{"formula": "Mg3V2O8", "sg": "Cmce", "case": "Se substituting for O (site 1 of 3), 1 in 16", "xc": "LAK", "remark": "doubtful: it includes the strain energy of another functional's geometry", "substitution energy [eV]": 5.8}
{"formula": "ScZn3GaO6", "sg": "R3m", "case": "neutral Zn vacancy (site 3 of 3), 33-atom cell", "xc": "LDA", "net magnetic moment of the simulation cell (spin only) [μ_B]": 1.932, "maximum local spin moment [μ_B]": 0.427}
{"formula": "monoclinic magnesium tungstate", "xc": "HSE06", "theoretical widest band gap in the vicinity of the Fermi level [eV]": 4.958, "theoretical HOMO-LUMO gap [eV]": 4.958, "experimental value": "band gap 4.06 eV (wolframite, monoclinic)"}
{"formula": "Pd3Au8", "sg": "C2/m, #12", "case": "(001) surface plane, slab thickness = 9.9 Å", "xc": "r2SCAN", "work function Φ [eV]": 5.1}
{"formula": "RhPd5", "sg": "P4/mmm", "case": "(101) surface, 10.6 Å film", "xc": "PBEsol", "remark": "doubtful", "mean density of states in a window of roughly ±0.2 eV centred on E_F [states/eV per atom]": 2.116}
{"formula": "Pt2Ni", "sg": "I41/amd", "case": "(001) surface, 5.7 Å film", "xc": "r²SCAN+rVV10", "mean density of states in a window of roughly ±0.2 eV centred on E_F [states/eV per atom]": 1.084, "spin polarization near E_F [%]": -58.29, "maximum local spin moment [μ_B]": 1.069}
{"formula": "Ba7Sb4O", "sg": "C2/m, #12", "case": "neutral point defect V_Ba (site 4 of 4), 36-atom supercell, elemental reference states", "xc": "r2SCAN", "formation enthalpy [eV]": 3.3}
{"formula": "Rb2CdZn2O4", "sg": "C2/m, #12", "case": "(110) surface plane, slab thickness = 13.1 Å", "xc": "N12-SX", "CBM depth below vacuum [eV]": 1.6}
{"formula": "BaAg3Sn", "sg": "I4mm", "case": "(100) surface, 9.9 Å film", "xc": "r2SCAN", "surface energy per unit area [J/m²]": 0.7}
{"formula": "ordered SnS1.2Se0.8", "case": "point defect As_S (site 2 of 3) in a sheet, 1 out of 12", "xc": "EV93", "work function Φ [eV]": 5.8}
{"formula": "K4InBr4Cl", "sg": "I4/m", "xc": "r2SCAN", "volume [Å^3/atom]": 35}
{"formula": "MnPt3", "sg": "P6_3/mmc, #194", "case": "(0001) surface plane, slab thickness = 6.8 Å", "xc": "HSE06", "remark": "doubtful: it includes the strain energy of another functional's geometry", "surface energy per unit area [J/m²]": 1.5}